We ran HISS on MoRu4Al3 in P4/mmm, tetragonal and found that its elastic constant C33 is 485.4 GPa, its elastic constant C44 is 135.4 GPa, its polycrystalline Poisson's ratio ν (Hill average) is 0.265, its longitudinal wave speed cL in a polycrystal is 7.177 km s⁻¹, its shear sound speed (polycrystalline) is 4.061 km s⁻¹ and its Debye temperature derived from elastic moduli is 567.2 K.
When YIr2Zn3 in P6/mmm is calculated with PET-OMAD-S (machine-learned potential), the softest optical mode frequency at q = 0 (negative if unstable) is 75.03 1/cm.
When Ba2CuWO6 in I4/mmm is calculated with HSE06 hybrid DFT, the computed bandgap is 3.0 eV.
We ran MS1 on HfGaS2 in R-3m, rhombohedral and found that its ΔHf is -1.0 eV atom⁻¹.
We ran PBE0-1/3 on ZrTeSe4 in C2/m, monoclinic (biaxially strained by -3% in the (100) plane) and found that its computed bandgap is 1.9 eV.
We ran SOGGA on zinc metasilicate (ZnSiO3) in Amm2, orthorhombic (remark: without LO-TO splitting) and found that its maximum zone-center phonon frequency (no LO-TO splitting) is 983 1/cm.
When Na2PbMnP2O8 in P-3m1 is calculated with SevenNet-l3i5 (machine-learned potential), the atomic volume is 13 A^3/atom.
When AgCu3Zn4 in P4/mmm (+1.5% uniaxial strain along [001], other dimensions held) is calculated with r2SCAN meta-GGA, the DOS near EF (about ±0.2 eV) is 0.242 states/eV per atom, the strain energy is 1.363 meV per atom and the uniaxial stress (tension positive) is 2.069 GPa.
When BaNi4InO7 in F-43m (spins up-up-down-down) is calculated with DFT-LDA, the computed bandgap is 0.0 eV.
We ran HSE06+D3 on lead tetrafluoride (PbF4) in C2/c, monoclinic and found that its volumetric mass density is 7.636 g/cm^3, its average nearest-neighbor distance ⟨dNN⟩ is 2.091 Å, its lattice parameter along the a axis is 6.827 Å, its lattice parameter b is 5.055 Å, its lattice angle β of the conventional cell is 93.85 degrees and its mean bond length between the Pb site and its 4 nearest neighbours is 2.092 Å. Measurements on PbF4 (tetragonal, I4/mmm) find a density of 6.7 g/cm³ (298 K).
When Sr2ZnNSb in P21/m, monoclinic is calculated with SevenNet-0 (machine-learned potential), the atomic volume is 25 A^3/atom.
We ran v2-sregTM on Hf2VSe4Te2 in C2/m, monoclinic and found that its net magnetization is 0.2 Bohr magnetons per atom.
When LaSeCl in Pnma, orthorhombic is calculated with MACE-MPA-0 (machine-learned potential), the ΔHf is -2.3 eV atom⁻¹.
When AgFeRh4Al2 in P4/mmm, tetragonal is calculated with PBEsol+DMFT, the maximum dynamically screened moment of a d shell in the paramagnetic state is 2.984 Bohr magnetons and the maximum instantaneous local moment of a d shell is 3.124 Bohr magnetons.
When Pb5S2SeTe2 in I4mm (at 1 GPa) is calculated with HSE06 hybrid DFT, the computed bandgap is 0.8 eV.
When Rb3FeH6 in Fm-3m, cubic is calculated with PBEsol+DMFT, the maximum dynamically screened moment of a d shell in the paramagnetic state is 1.140 Bohr magnetons and the maximum instantaneous local moment of a d shell is 1.631 Bohr magnetons.
We ran SevenNet-l3i5 (machine-learned potential) on Zn4NiMnGa2 in P4/mmm, tetragonal (remark: not the ground state) and found that its atomic volume is 14 A^3/atom.
We ran r2SCAN meta-GGA on MoCoGe in Pnma, orthorhombic and found that its atomic volume is 13 A^3/atom.
When hexalithium uranate (Li6UO6) in R-3m, rhombohedral (biaxially strained by +2% in the (0001) plane) is calculated with r²SCAN+D4, the static relative permittivity is 7.
We ran HSE06 hybrid DFT on Pb2Sc2O5 in Pbam, orthorhombic (at p = 6 GPa) and found that its computed direct band gap is 2.581 eV.
We ran PBEsol+DMFT on Pb2FeMoO6 in Fm-3m and found that its maximum dynamically screened moment of a d shell in the paramagnetic state is 4.712 Bohr magnetons and its maximum instantaneous local moment of a d shell is 4.741 Bohr magnetons.
We ran r2SCAN meta-GGA on In2AlP2As in P3m1, trigonal and found that its computed bandgap is 1.1 eV.
We ran MACE-MPA-0 (machine-learned potential) on Ca3RuO6 in C2/m and found that its ΔHf is -2.3 eV atom⁻¹.
When ZnCN2 in R-3m (-1% uniaxial strain along [1-100]) is calculated with rev-vdW-DF2, the atomic volume is 11 A^3/atom. When unstrained ZnCN2 (I-42d) is measured, the volume is 13.16 Å³/atom (293 K, diffraction).